DFT results

orthorhombic VMoS4 (space group Amm2) by r²SCAN+D3(BJ) -> lowest zone-center optical phonon frequency (negative if imaginary) 172.4 cm-1
rhombohedral HfZrMoN2 (space group R3m) by r²SCAN -> phonon contribution to the basal-plane electrical resistivity at 300 K 66.48 micro-ohm cm, phonon resistivity ρph parallel to c at T = 300 K 45.93 micro-ohm cm, λe-ph 1.065, electron mean free path (EMFP) at 300 K 2.319 nm
tetragonal Al3PAs2 (space group I-4m2), +1.6% (110) biaxial strain by PBEsol0 -> calculated minimum direct band gap 3.155 eV
wurtzite boron phosphide by PBEsol -> mean atomic volume 11.5 A^3/atom [observed: BP (F-43m): volume = 11.68 Å³/atom (diffraction)]
tetragonal HfSn3O8 (space group P-4m2), uniaxial strain ε = -1% along [001] by DD-r²SCANH -> calculated Eg 5.28 eV
monoclinic Sc2TaNbO8 (space group C2) by SevenNet-0 (machine-learned potential) -> bulk modulus B 133 GPa
orthorhombic ZrSc2Pt3Pd3In3 (space group Imm2) by HSE06 (remark: doubtful: the cell and its end members may not have kept one structure) -> alloy formation enthalpy from the F-43m parent compounds ScPtPdIn and ZrPtPdIn 0.389 meV atom⁻¹
MgPdCuGe (space group F-43m) by LDA -> lowest zone-center optical phonon frequency (negative if imaginary) 102.7 cm-1
tetragonal Ta3W (space group P4/mmm) by HSE06 -> density of states within about 0.2 eV of the Fermi energy 0.797 states/eV per atom, ⟨vF⟩ 7.417 10⁵ m/s
monoclinic Sn5CdS6 (space group C2/m) by r²SCAN -> mean atomic volume 24.2 A^3/atom
trigonal MgNi3Ag2 (space group P-3m1), with the lattice vectors of MgPd3Ag2 by PET-OMat-S (machine-learned potential) (remark: without LO-TO splitting) -> top zone-centre optical mode 209 cm-1
tetragonal PdCuAsO (space group P4/nmm) by r²SCAN+SOC -> mean atomic volume 16.5 A^3/atom